First-principles data

orthorhombic digold trioxide (Au2O3) (space group Fdd2), (010) face, 12.8 Å slab | DFT (LDA) | ionisation energy: 6.87 eV
WSSe, isolated sheet | DFT-r2SCAN (remark: doubtful) | ionisation energy: 5.29 eV
orthorhombic platinum monosilicide(010) slab (space group Pnma), 5.4 Å slab | DFT-PBEsol | workfunction: 4.91 eV [experiment: PtSi (Pnma): work function = 5.4 eV (approximate mid-value of reported values)]
rhombohedral CaGa2As2 (space group R-3m), Cd substituting for Ga, 1 in every 14 substituted | DFT-PBE | theoretical HOMO-LUMO energy gap ΔE_HL: 0.000 eV
Pd2Si (space group P-62m) | MACE-MPA-0 (machine-learned potential) | cell volume per atom: 14.5 A^3/atom [experiment: volume = 13.94 Å³/atom (diffraction)]
monoclinic InGa4P5 (space group Cm) | DFT-r2SCAN | heat of formation: -0.48 eV atom⁻¹
trigonal ZrSc3InGa (space group P3m1) | MACE-MPA-0 (machine-learned potential) | K_0: 71 GPa
tetragonal YAgTe2(100) slab (space group P-421m), 3.5 Å slab | DFT-PBEsol | ionisation energy: 5.02 eV
trigonal GeSi3C3Sn (space group P3m1), Al substituting for Ge, 1 in every 4 substituted | DFT-PBEsol | electronic density of states near the Fermi level (within about 0.4 eV): 0.166 states/eV per atom
trigonal MgZnO2(11-20) slab (space group P3m1), 8.2 Å slab | PET-OMat-S (machine-learned potential) | γ_surf: 1.13 J/m^2
2H-tungsten(IV) selenide (space group P63/mmc), neutral vacant Se site, calculated in a cell of 24 atoms | rev-vdW-DF2 | mean radial displacement of the defect's first coordination shell (positive outward): -0.081 Å | greatest distance moved by any host atom: 0.100 Å
trigonal InBAs2 (space group P3m1) | DFT-PBE | electronic density of states near the Fermi level (within about 0.2 eV): 0.170 states/eV per atom | Fermi-surface average of v_F: 4.154 10⁵ m/s
monoclinic Ga5AlAs6(010) slab (space group Cm), 18.3 Å slab | SevenNet-0 (machine-learned potential) | γ_surf: 0.54 J/m^2
orthorhombic CoNi4Al3Si2 (space group Amm2) | BLYP (remark: doubtful: it includes the strain energy of another functional's geometry) | ΔE_mix vs. Cmmm CoNi4Al5 and Cmmm CoNi4Si5: -44.24 meV per atom
tetragonal WMoN(100) slab (space group I-4m2), 8.5 Å slab | DFT-PBEsol | γ_surf: 2.26 J/m^2
CoCu (space group C2/m), (100) surface, 4.0 Å film | PET-OMat-S (machine-learned potential) | γ_surf: 1.71 J/m^2
monoclinic rhodium monosilicide (RhSi) (space group P21/c), (010) face, 9.2 Å slab | RPBE | workfunction: 4.36 eV
Ga2YInAl2N6 (space group Cm) | DFT-r2SCAN (remark: doubtful: it includes the strain energy of another functional's geometry) | ΔE_mix vs. C2/m GaInAlN3 and C2/m GaYAlN3: -0.852 meV per atom
rock-salt zirconium monocarbide(001) slab (space group Fm-3m), 14.0 Å slab | rVV10 (remark: doubtful: it includes the strain energy of another functional's geometry) | γ_surf: 1.79 J/m^2 [experiment: ZrC (Fm-3m): mean surface energy = 0.9 J/m²]
orthorhombic tridymite (silicon dioxide) (space group C2221) | DFT-PBEsol | unit-cell parameter a: 4.982 Å | unit cell dimension b: 8.842 Å | cell parameter along the c axis: 8.311 Å | ρ_calc: 2.180 g/cm^3 | mean NN distance: 1.615 Å | minimum interatomic distance: 1.610 Å [experiment: a = 5.034, b = 8.755, c = 8.212 Å (diffraction, on the paper's own axes), density = 2.26 g/cm³ (α-tridymite)]
IrPt, (010) film, about 8 Å thick, with Ag for the outermost Ir | DFT-PBE | electronic density of states near the Fermi level (within about 0.2 eV): 1.083 states/eV per atom
cementite (triiron carbide), (100) face, 10.0 Å slab | DFT-PBE | net magnetic moment μ: 1.51 Bohr magnetons per atom
In6AsP2Sb3 (space group P31m) | optB88-vdW | cell volume per atom: 32.3 A^3/atom
rhombohedral NaLiTaNbO6 (space group R3) | DFT (LDA) | cell volume per atom: 11.5 A^3/atom